We ran DFT-PBEsol on NaHgSe (C2/m) (+2% uniaxial strain along [001]) and found that its atomic volume is 27.7 A^3/atom.
When Au8Zn2Al (C2/m) (-2% biaxial strain in the (100) plane) is calculated with PET-OMat-S (machine-learned potential), the atomic volume is 17.1 A^3/atom.
When MnCoPd2Cu8 (I4mm) is calculated with DFT-PBEsol, the atomic volume is 12.0 A^3/atom.
When ordered TaRhGa0.5Al0.5 (P-6m2) is calculated with DFT-HSE06, the atomic volume is 15.0 A^3/atom.
We ran MACE-MPA-0 (machine-learned potential) on Ba2Al2O5 (Immm) and found that its atomic volume is 23.3 A^3/atom.
When palmierite-type Ba3Nb2O8 is calculated with DFT-r2SCAN, the atomic volume is 17.4 A^3/atom. In experiments on Ba3Nb2O8 (R-3m), the volume is 17.29 Å³/atom (diffraction).
We ran r²SCAN+rVV10 on GeBi4S7 (Cm) and found that its atomic volume is 24.8 A^3/atom.
When V2WSi6 (C222) (+2% uniaxial strain along [001]) is calculated with MACE-MPA-0 (machine-learned potential), the atomic volume is 13.0 A^3/atom.